Q: What does DFT-PBE give for ordered Mo₀.₅W₀.₅Co₃ [P-6m2]?
A: The density is 11.36 g/cm3, the average nearest-neighbor distance ⟨d_NN⟩ is 2.502 Å, the a is 5.110 Å, the unit-cell parameter c is 4.094 Å and the mean distance between the molybdenum site and the 12 closest atoms is 2.549 Å.

Q: What does DFT-PBE give for ZrWB₄ [P-6m2]?
A: The density is 8.724 g/cm3, the average nearest-neighbor distance ⟨d_NN⟩ is 1.979 Å, the a is 3.064 Å, the unit-cell parameter c is 14.90 Å and the mean distance between the zirconium site and the 10 closest atoms is 2.527 Å.

Task: estimate the PBE+D3(BJ) result for HfSnP₂Cl₂ [Pm].
Answer: density 5.451 g/cm3, average nearest-neighbor distance ⟨d_NN⟩ 2.432 Å, a 5.194 Å, b lattice parameter 3.327 Å, unit-cell parameter c 7.608 Å and angle β between the conventional lattice vectors a and c 94.86 deg

Task: estimate the DFT-PBE result for NaTe2O6 [Fd-3m].
Answer: density 4.331 g/cm3, average nearest-neighbor distance ⟨d_NN⟩ 2.129 Å, a 10.47 Å and mean distance between the sodium site and the 6 closest atoms 3.173 Å

Q: What does DFT-PBEsol give for Cd₂GaTaBi₄ [Pmm2]?
A: The density is 7.901 g/cm3, the average nearest-neighbor distance ⟨d_NN⟩ is 2.757 Å, the a is 4.508 Å, the b lattice parameter is 9.238 Å, the unit-cell parameter c is 6.617 Å and the mean distance between the bismuth site and the 4 closest atoms is 2.821 Å.

Task: estimate the DFT-PBEsol result for BaSrHfTiO₆ [F-43m] ((001) in-plane biaxial strain of -2.4%).
Answer: density 7.133 g/cm3, average nearest-neighbor distance ⟨d_NN⟩ 2.118 Å, smallest first-neighbour distance of strontium 2.788 Å, maximum distance from Sr to its first-shell neighbors 2.844 Å and (001) out-of-plane strain 1.455 %

Q: What does PBE+D3(BJ) give for GaS [R3m]?
A: The density is 3.950 g/cm3, the average nearest-neighbor distance ⟨d_NN⟩ is 2.341 Å, the a is 3.588 Å, the unit-cell parameter c is 23.02 Å and the mean distance between the sulfur site and the 3 closest atoms is 2.341 Å.
When it is measured, a = 3.601, c = 23.38 Å (3-layer polytype, powder, X-ray diffraction). When GaS (P63/mmc) is measured, the density is 3.86 g/cm³ (298 K).

Q: What does PBE+D3(BJ) give for InVP₂Cl₂ [Cm]?
A: The density is 3.506 g/cm3, the average nearest-neighbor distance ⟨d_NN⟩ is 2.394 Å, the a is 18.71 Å, the b lattice parameter is 3.414 Å, the unit-cell parameter c is 4.430 Å and the angle β between the conventional lattice vectors a and c is 90.59 deg.

Task: estimate the DFT-PBEsol result for Ti4FeS8 [F-43m].
Answer: density 3.557 g/cm3, average nearest-neighbor distance ⟨d_NN⟩ 2.312 Å, a 9.798 Å and mean distance between the titanium site and the 6 closest atoms 2.425 Å

Task: estimate the rVV10 result for VHfS₄ [C2/m].
Answer: density 4.863 g/cm3, average nearest-neighbor distance ⟨d_NN⟩ 2.449 Å, a 13.00 Å, b lattice parameter 3.491 Å, unit-cell parameter c 6.063 Å and angle β between the conventional lattice vectors a and c 117.4 deg

Q: What does DFT-r2SCAN give for Ca₃GeS [Pnma]?
A: The density is 2.692 g/cm3, the average nearest-neighbor distance ⟨d_NN⟩ is 2.797 Å, the a is 7.672 Å, the b lattice parameter is 10.22 Å, the unit-cell parameter c is 7.077 Å and the minimum nearest-neighbour distance for Ca is 2.754 Å.

Q: What does DFT-PBEsol give for La2TiGaO6 [P4/mmm]?
A: The density is 6.930 g/cm3, the average nearest-neighbor distance ⟨d_NN⟩ is 2.096 Å, the a is 3.887 Å, the unit-cell parameter c is 7.793 Å and the mean distance between the gallium site and the 6 closest atoms is 1.938 Å.

Q: What does DFT (LDA) give for PbBeS₂ [R3m]?
A: The density is 5.451 g/cm3, the average nearest-neighbor distance ⟨d_NN⟩ is 2.270 Å, the a is 3.589 Å, the unit-cell parameter c is 22.96 Å and the mean distance between the beryllium site and the 4 closest atoms is 2.143 Å.

Task: estimate the DFT (LDA) result for CoPdPt₂Ni₄ [Pmmm].
Answer: density 13.80 g/cm3, average nearest-neighbor distance ⟨d_NN⟩ 2.504 Å, a 3.548 Å, b lattice parameter 3.654 Å, unit-cell parameter c 7.334 Å and mean distance between the palladium site and the 12 closest atoms 2.604 Å

Q: What does DFT-PBEsol give for B1 SrTe ((001) in-plane biaxial strain of +1.5%)?
A: The density is 4.813 g/cm3, the average nearest-neighbor distance ⟨d_NN⟩ is 3.295 Å, the smallest first-neighbour distance of strontium is 3.295 Å, the maximum distance from Sr to its first-shell neighbors is 3.357 Å and the (001) out-of-plane strain is -0.359 %.
Measurements on unstrained SrTe (rock-salt, Fm-3m) find a density of 4.83 g/cm³.

Q: What does DFT-r2SCAN give for ordered Pd₂Ge₀.₅Si₀.₅ [P-6m2]?
A: The density is 10.01 g/cm3, the average nearest-neighbor distance ⟨d_NN⟩ is 2.553 Å, the a is 4.224 Å, the unit-cell parameter c is 5.648 Å and the average distance from the Pd site to its first coordination shell is 2.774 Å.

Task: estimate the DFT-PBE result for MgGeO₃ [I4/mcm].
Answer: density 4.851 g/cm3, average nearest-neighbor distance ⟨d_NN⟩ 1.954 Å, a 5.184 Å, unit-cell parameter c 7.384 Å and mean distance between the germanium site and the 6 closest atoms 1.896 Å
Experimentally, MgGeO3 (ilmenite, R-3) has a density of 4.97 g/cm³.

Task: estimate the DFT-PBEsol result for RuNiCu₂Al₄ [Pmmm].
Answer: density 6.466 g/cm3, average nearest-neighbor distance ⟨d_NN⟩ 2.526 Å, a 3.014 Å, b lattice parameter 5.791 Å, unit-cell parameter c 5.808 Å and mean distance between the ruthenium site and the 14 closest atoms 2.709 Å

Q: What does DFT-PBEsol give for B1 CdO?
A: The density is 8.179 g/cm3, the average nearest-neighbor distance ⟨d_NN⟩ is 2.354 Å, the a is 4.707 Å and the mean distance between the cadmium site and the 6 closest atoms is 2.354 Å.
In experiments on it, the density is 8.15 g/cm³ (rock-salt) and a = 4.69 Å.

Q: What does DFT-r2SCAN give for Zn₄HfSnO₈ [P2/m]?
A: The density is 6.999 g/cm3, the average nearest-neighbor distance ⟨d_NN⟩ is 1.960 Å, the a is 5.211 Å, the b lattice parameter is 3.252 Å, the unit-cell parameter c is 9.614 Å and the angle β between the conventional lattice vectors a and c is 90.21 deg.

Q: What does DFT-PBEsol give for CsCl-type MnRh?
A: The density is 9.736 g/cm3, the average nearest-neighbor distance ⟨d_NN⟩ is 2.596 Å, the a is 2.997 Å and the mean distance between the manganese site and the 8 closest atoms is 2.596 Å.
Measurements on it find a = 3.051 Å (β (CsCl type), quenched from 900/550 °C).

Q: What does DFT-PBEsol give for ordered Sn₀.₃Si₀.₇ [Imm2]?
A: The density is 3.841 g/cm3, the average nearest-neighbor distance ⟨d_NN⟩ is 2.428 Å, the a is 4.069 Å, the b lattice parameter is 20.33 Å, the unit-cell parameter c is 5.776 Å and the mean distance between the tin site and the 4 closest atoms is 2.576 Å.

Q: What does DFT-PBE give for Fe₄GaAlB₄ [Cmmm] (opposite spins on successive (001) layers)?
A: The density is 6.497 g/cm3 and the average nearest-neighbor distance ⟨d_NN⟩ is 2.002 Å.

Q: What does DFT-r2SCAN give for Ta3SiC4 [P-43m]?
A: The density is 9.749 g/cm3, the average nearest-neighbor distance ⟨d_NN⟩ is 1.984 Å, the a is 4.724 Å and the mean distance between the tantalum site and the 4 closest atoms is 2.091 Å.

Q: What does DFT-PBE give for Ba3Cu2As4 [C2/m]?
A: The density is 5.496 g/cm3, the average nearest-neighbor distance ⟨d_NN⟩ is 2.762 Å, the a is 17.14 Å, the b lattice parameter is 4.423 Å, the unit-cell parameter c is 7.282 Å and the angle β between the conventional lattice vectors a and c is 113.4 deg.

Task: estimate the DFT-PBE result for InGaAlSb₃ [P3m1].
Answer: density 4.955 g/cm3, average nearest-neighbor distance ⟨d_NN⟩ 2.720 Å, a 4.499 Å, unit-cell parameter c 11.03 Å and mean distance between the antimony site and the 4 closest atoms 2.757 Å

Task: estimate the PBE+D3(BJ) result for ordered GaSe₀.₆₂₅S₀.₃₇₅ [Pm].
Answer: density 4.635 g/cm3, average nearest-neighbor distance ⟨d_NN⟩ 2.401 Å, a 6.409 Å, b lattice parameter 3.703 Å, unit-cell parameter c 15.83 Å and angle β between the conventional lattice vectors a and c 90.33 deg

Q: What does DFT-PBEsol give for Cu2AlGaO4 [P-3m1]?
A: The density is 5.745 g/cm3, the average nearest-neighbor distance ⟨d_NN⟩ is 1.873 Å, the a is 2.907 Å, the unit-cell parameter c is 11.36 Å and the mean distance between the aluminum site and the 6 closest atoms is 1.929 Å.

Task: estimate the DFT-PBEsol result for BC2O [Pmm2].
Answer: density 2.239 g/cm3, average nearest-neighbor distance ⟨d_NN⟩ 1.371 Å, a 2.480 Å, b lattice parameter 2.872 Å, unit-cell parameter c 5.294 Å and mean distance between the oxygen site and the 4 closest atoms 1.938 Å

Task: estimate the DFT-PBE result for BaPbO₂ [P4/mmm].
Answer: density 7.753 g/cm3, average nearest-neighbor distance ⟨d_NN⟩ 2.703 Å, a 3.863 Å, unit-cell parameter c 5.405 Å and mean distance between the lead site and the 6 closest atoms 2.722 Å

Task: estimate the DFT-PBEsol result for InGa [C2/m].
Answer: density 6.914 g/cm3, average nearest-neighbor distance ⟨d_NN⟩ 2.961 Å, a 5.683 Å, b lattice parameter 3.469 Å, unit-cell parameter c 4.799 Å and angle β between the conventional lattice vectors a and c 110.5 deg

Q: What does DFT-PBE give for Fe₈Co₇Pd [P4/mmm]?
A: The density is 8.515 g/cm3, the average nearest-neighbor distance ⟨d_NN⟩ is 2.469 Å, the a is 2.812 Å, the unit-cell parameter c is 23.81 Å and the mean distance between the palladium site and the 8 closest atoms is 2.687 Å.